Cu2(AsO4)Cl (P21/m): theory against experiment

Volume. In the lab it is 13.96 Å³/atom (diffraction). Calculations give 14.04 Å³/atom with DFT-r2SCAN and 14 Å³/atom with r2SCAN+U.